## rhombohedral SrCaO2 (#166)
rigid-ion Morse (force field) results
incompressibility: 95 GPa

## Li2ZnAl (Fm-3m)
DFT (PBEsol) results
V/N: 14.4 Å³/atom

## BCT-ZnO
r²SCAN+D3(BJ) results
remark: doubtful: it includes the strain energy of another functional's geometry
energy relative to wurtzite: 37.81 meV per atom

## cubic Sn3As4 (#227)
rev-vdW-DF2 results
remark: doubtful
DOS within ~0.4 eV of EF: 0.543 states/eV per atom

## cubic SiTi (#225)
CHGNet 0.3.0 (machine-learned potential) results
remark: without LO-TO splitting
highest-frequency Γ mode without LO–TO splitting: 455 cm-1

## ZrTiP2Cl2, nanosheet, +1% biaxial strain in its plane
DFT (r2SCAN) results
remark: doubtful
electron affinity: 5.67 eV

## rhombohedral CdZrBi2 (#166)
PET-OMat-S (machine-learned potential) results
lowest optical phonon frequency at Γ (imaginary shown as negative): 12.50 cm-1

## monoclinic V2Sn2S7Se (#8), no spin
revPBE results
remark: doubtful: it includes the strain energy of another functional's geometry
energy difference E − EFM (reference initialized as FM): 47.59 meV per V atom

## cubic TiC
DFT (PBE) results
V/N: 10.2 Å³/atom
lab value: volume = 10.13 Å³/atom (diffraction)

## CdZn2O3 (Cm)
DFT (PBEsol) results
shortest Zn nearest-neighbour distance: 1.950 Å
d_max from Zn to its first coordination shell: 2.017 Å

## orthorhombic PbMgSSe (#25)
DFT (PBE) results
mass per unit volume: 5.357 g cm⁻³
average distance from each atom to its closest neighbor: 2.671 Å
lattice constant a: 4.230 Å
cell length b: 5.652 Å
lattice constant c: 4.442 Å
avg. NN distance at the Mg site (2 neighbors): 2.471 Å

## InP (R-3m)
PBE+D3(BJ) results
hole effective mass (harmonic mean over directions): 0.126 m_0
lab value: InP (F-43m): hole mass = 0.64 m_e (density-of-states)

## orthorhombic NaScSe2O6 (#62), +4.5% shear strain between [010] and [100]
DFT (r2SCAN) results
average distance from each atom to its closest neighbor: 1.811 Å
shortest Se nearest-neighbour distance: 1.697 Å
d_max from Se to its first coordination shell: 1.720 Å

## tetragonal MgSnN2 (#122)
MACE-MPA-0 (machine-learned potential) results
remark: without LO-TO splitting
highest-frequency Γ mode without LO–TO splitting: 599 cm-1

## tetragonal Mg2TeS (#123)
DFT (PBE) results
theoretical Eg: 0.95 eV

## monoclinic AgCu5Sn2 (#6), +1.6% uniaxial strain along [001]
DFT (PBE) results
theoretical Eg: 0.00 eV

## TiMoC2 (P4/mmm)
DFT (PBE) results
DOS within ~0.2 eV of EF: 0.401 states/eV per atom
mean carrier speed at the Fermi energy: 6.366 10⁵ m/s

## cubic KSnF3 (#221)
DFT (PBEsol) results
hole effective mass (harmonic mean over directions): 0.206 m_0
G_Hill: 14.07 GPa
Young's modulus (Voigt–Reuss–Hill average): 38.35 GPa
single-crystal elastic constant C11: 96.23 GPa
single-crystal elastic constant C12: 21.94 GPa

## fcc Ni
LDA (VWN) results
net magnetization: 0.60 μB per atom
lab value: saturation moment per atom = 0.6 μB (bulk)

## monoclinic PtPd4CoSi3 (#6), +2.25% shear strain between [001] and [010]
DFT (PBEsol) results
DOS within ~0.2 eV of EF: 0.468 states/eV per atom
spin polarization near the Fermi level: -40.04 %
largest on-site spin moment: 0.820 Bohr magnetons
ΔE vs. the undeformed cell: 2.294 meV per atom
tangential stress: 2.401 GPa

## MnNi3Al2 (P4/mmm), -1.5% uniaxial strain along [100]
DFT (r2SCAN) results
DOS within ~0.2 eV of EF: 0.482 states/eV per atom
spin polarization near the Fermi level: -26.52 %
largest on-site spin moment: 3.748 Bohr magnetons

## rhombohedral Sc6InN7 (#166), +2% biaxial strain in the (0001) plane
SevenNet-0 (machine-learned potential) results
ΔE vs. the undeformed cell: 10.54 meV per atom
mean biaxial stress (tension positive): 7.168 GPa

## trigonal WMoSe2Te2 (#156)
r²SCAN+rVV10 results
V/N: 23.1 Å³/atom

## CuAu-ordered AlGaAs2
DFT (PBEsol) results
V/N: 23.0 Å³/atom